InSn (P63/mmc)
functional: GGA-PBEsol
density: 6.862 g/cm³
mean distance to the nearest neighbour: 3.053 Å
lattice constant a: 4.464 Å
lattice constant c: 6.551 Å
shortest distance from Sn to another atom: 3.053 Å

AuIn3 (P42/mnm)
functional: LDA
density: 8.947 g/cm³
mean distance to the nearest neighbour: 2.699 Å
lattice constant a: 7.468 Å
lattice constant c: 7.207 Å
mean distance from the Au site to its 9 nearest neighbours: 2.983 Å

In2GaN3 (Imm2)
functional: GGA-PBE
density: 6.497 g/cm³
mean distance to the nearest neighbour: 2.044 Å
lattice constant a: 3.439 Å
lattice constant b: 10.36 Å
lattice constant c: 4.898 Å
mean distance from the N site to its 4 nearest neighbours: 2.117 Å

orthorhombic CsSnBr3 (Pnma)
functional: r²SCAN
density: 4.364 g/cm³
mean distance to the nearest neighbour: 3.022 Å
lattice constant a: 9.661 Å
lattice constant b: 4.508 Å
lattice constant c: 17.17 Å
mean distance from the Sn site to its 6 nearest neighbours: 3.068 Å

cubic Laves phase LuAl2
functional: GGA-PBEsol
density: 6.718 g/cm³
mean distance to the nearest neighbour: 2.871 Å
lattice constant a: 7.678 Å
mean distance from the Lu site to its 16 nearest neighbours: 3.219 Å
lab value: density 6.552 g/cm³ (X-ray density), a = 7.744 Å (powder XRD)

Ba3SrTe4 (Pm-3m), +1% uniaxial strain along [110]
functional: GGA-PBEsol
density: 5.156 g/cm³
mean distance to the nearest neighbour: 3.433 Å
shortest distance from Ba to its first shell of neighbours: 3.433 Å
longest distance from Ba to its first shell of neighbours: 3.442 Å
mean transverse strain: -0.313 %

Fe2Co4PbSi (R-3m)
functional: GGA-PBE
density: 9.512 g/cm³
mean distance to the nearest neighbour: 2.383 Å
lattice constant a: 4.041 Å
lattice constant c: 21.58 Å
mean distance from the Pb site to its 8 nearest neighbours: 2.734 Å

Al3BN4 (P-43m), +1.2% biaxial strain in the (001) plane
functional: GGA-PBEsol
density: 3.284 g/cm³
mean distance to the nearest neighbour: 1.743 Å
shortest distance from B to its first shell of neighbours: 1.656 Å
longest distance from B to its first shell of neighbours: 1.656 Å
strain normal to the (001) plane: -1.210 %

InAlN2 (I-42d)
functional: r²SCAN
density: 5.539 g/cm³
mean distance to the nearest neighbour: 1.964 Å
lattice constant a: 4.709 Å
lattice constant c: 9.183 Å
shortest distance from In to another atom: 2.165 Å

Pb2TeS (R-3m)
functional: GGA-PBEsol
density: 8.172 g/cm³
mean distance to the nearest neighbour: 3.028 Å
lattice constant a: 4.356 Å
lattice constant c: 21.30 Å
mean distance from the Pb site to its 6 nearest neighbours: 3.082 Å

In3GaSb4 (P-43m)
functional: GGA-PBEsol
density: 5.671 g/cm³
mean distance to the nearest neighbour: 2.729 Å
lattice constant a: 6.414 Å
mean distance from the Sb site to its 4 nearest neighbours: 2.779 Å

HfZr3Si3Ge (Pm)
functional: GGA-PBE
density: 7.060 g/cm³
mean distance to the nearest neighbour: 2.627 Å
lattice constant a: 5.329 Å
lattice constant b: 3.828 Å
lattice constant c: 7.023 Å
β of the conventional cell: 90.02 °

CdPbSSe (P3m1)
functional: GGA-PBE
density: 5.504 g/cm³
mean distance to the nearest neighbour: 2.719 Å
lattice constant a: 4.359 Å
lattice constant c: 15.79 Å
mean distance from the Pb site to its 4 nearest neighbours: 2.928 Å

TlGaSeTe (P-6m2)
functional: PBE+D3(BJ)
density: 6.612 g/cm³
mean distance to the nearest neighbour: 2.650 Å
lattice constant a: 4.122 Å
lattice constant c: 16.41 Å
mean distance from the Tl site to its 4 nearest neighbours: 2.760 Å

HfZrW2Re2 (Imm2)
functional: GGA-PBEsol
density: 15.97 g/cm³
mean distance to the nearest neighbour: 2.788 Å
lattice constant a: 5.311 Å
lattice constant b: 5.313 Å
lattice constant c: 7.444 Å
mean distance from the Re site to its 6 nearest neighbours: 2.648 Å

B1 ZnO
functional: PBE+D3(BJ)
density: 6.845 g/cm³
lattice constant a: 4.290 Å
lab value: density 6.91 g/cm³ (rock salt), a = 4.27 Å (rock salt, 298 K, high-pressure phase, extrapolated to zero pressure, high-pressure X-ray diffraction)

Sn2CSi5 (Cmm2)
functional: r²SCAN
density: 3.972 g/cm³
mean distance to the nearest neighbour: 2.214 Å
lattice constant a: 7.617 Å
lattice constant b: 7.762 Å
lattice constant c: 5.514 Å
mean distance from the C site to its 4 nearest neighbours: 2.151 Å

zincblende HgSe, (001) biaxial strain, ε = +2.4%
functional: r²SCAN
density: 7.746 g/cm³
mean distance to the nearest neighbour: 2.692 Å
shortest distance from Se to its first shell of neighbours: 2.692 Å
longest distance from Se to its first shell of neighbours: 2.692 Å
strain normal to the (001) plane: -3.748 %
lab value: unstrained HgSe (sphalerite, F-43m): density 8.25 g/cm³

LiAg3O2 (R-3m)
functional: GGA-PBE
density: 5.995 g/cm³
mean distance to the nearest neighbour: 1.943 Å
lattice constant a: 6.689 Å
lattice constant c: 7.775 Å
mean distance from the Li site to its 2 nearest neighbours: 1.798 Å
lab value: LiAg3O2 (Ibam): density 7.04 g/cm³

Al2V3Mo3 (Pmm2)
functional: GGA-PBE
density: 6.956 g/cm³
mean distance to the nearest neighbour: 2.615 Å
lattice constant a: 3.198 Å
lattice constant b: 4.331 Å
lattice constant c: 8.526 Å
mean distance from the Al site to its 14 nearest neighbours: 2.859 Å

Ga2AlN2Sb (P3m1)
functional: GGA-PBEsol
density: 5.588 g/cm³
mean distance to the nearest neighbour: 2.056 Å
lattice constant a: 3.127 Å
lattice constant c: 11.10 Å
mean distance from the N site to its 4 nearest neighbours: 1.924 Å

Hf2GeSn (R3m)
functional: GGA-PBEsol
density: 7.717 g/cm³
mean distance to the nearest neighbour: 2.640 Å
lattice constant a: 4.213 Å
lattice constant c: 23.03 Å
mean distance from the Hf site to its 4 nearest neighbours: 2.697 Å

Y2AlVO7 (Cm)
functional: GGA-PBEsol
density: 3.994 g/cm³
mean distance to the nearest neighbour: 1.821 Å
lattice constant a: 6.823 Å
lattice constant b: 9.171 Å
lattice constant c: 4.994 Å
β of the conventional cell: 101.9 °

cubic perovskite BaTiO3, uniaxial strain ε = +1% along [001]
functional: GGA-PBE
density: 5.901 g/cm³
mean distance to the nearest neighbour: 2.180 Å
shortest distance from O to its first shell of neighbours: 2.008 Å
longest distance from O to its first shell of neighbours: 2.034 Å
mean transverse strain: -0.255 %
lab value: unstrained BaTiO3 (cubic, Pm-3m): density 6.02 g/cm³